Calculated properties

According to DFT (PBE), Sr substituting for K in KNbO3 (P4mm) (1 in 8) has a computed widest gap near the Fermi level of 1.719 eV and a computed gap between filled and empty levels of 0.000 eV.
At the DFT (PBE) level, a ZrO₂(100) slab (P4₂/nmc) (7.1 Å thick film) shows an ionization energy of 5.7 eV.
According to PW91, N substituting for C (site 2 of 2) in 4H-SiC (P63mc) (under -1% of biaxial strain in the (0001) plane, 1 in 16) (remark: doubtful) has a net spin moment of the cell of 0.179 μB and a largest spin moment on one atom of 0.011 μB.
At the r2SCAN meta-GGA level, substitutional Cu on the Ni site (site 2 of 2) in NiTh (Pnma) (1 out of 16) shows a substitution energy of 0.5 eV.
At the DFT (PBEsol) level, a neutral Fe vacancy defect in epsilon-FeSi (supercell of 32 atoms) shows a mean outward shift of the defect site's first shell of neighbours of -0.039 Å and a largest shift of a host atom of 0.196 Å.
According to DFT (PBE), a neutral Se vacancy defect in PtSeTe (P3m1) (pure-element reservoirs, 27-atom supercell) (remark: doubtful: it includes the strain energy of another functional's geometry) has a formation energy of 1.6 eV.
According to r2SCAN meta-GGA, a sheet of As4SeS5 (remark: doubtful: it includes the strain energy of another functional's geometry) has an energy of mixing from As2Se3 and As2S3 as such sheets of -3.263 meV/atom.
At the DFT-LDA level, neutral antisite Ti on the In sublattice in TiInF₄ (P4̄3m) (supercell of 24 atoms) shows a net spin moment of the cell of 7 μB and a largest spin moment on one atom of 1.632 μB.
At the DFT (PBEsol) level, a ZrHf₂C₃(101̄0) slab (P3̄m1) (8.5 Å thick film) shows a density of states within about 0.2 eV of the Fermi level of 0.631 states/eV per atom.
At the SCAN level, a CsI(110) slab (Fm3̄m) (10.8 Å thick film) (remark: doubtful: it includes the strain energy of another functional's geometry) shows a surface energy of 0.2 J/m2.
Experimentally, Co (Fm-3m) has a volume of 11.13 Å³/atom (diffraction). According to EAM (force field), dhcp Co (P6₃/mmc) has a volume of 11 Å³/atom.
Experiment gives bulk ZrSe2 (P-3m1) a smallest direct gap of 1.61 eV. According to HSE06@PBE, a ZrSe₂(100) slab (Pca2₁) (10.0 Å thick film) has a computed smallest direct gap of 1.861 eV.
At the DFT (PBEsol) level, the (001) surface of TiAl4 (C2/m) (10.2 Å film) shows a work function of 3.9 eV.
According to DFT (PBE), TiCo5 (R32) (remark: doubtful) has a volume of 11 Å³/atom.
At the PBE+rVV10L level, an AlInN₂(112̄0) slab (P3m1) (9.9 Å thick film) shows an electron affinity of 4.3 eV.
At the DFT (PBEsol) level, the (11-20) surface of InGaSbAs (R3m) (8.6 Å film) shows a mean distance to the nearest neighbour of 2.538 Å, a distance between the film's outermost nuclei of 7.107 Å and a shortest distance between two atoms of 2.423 Å.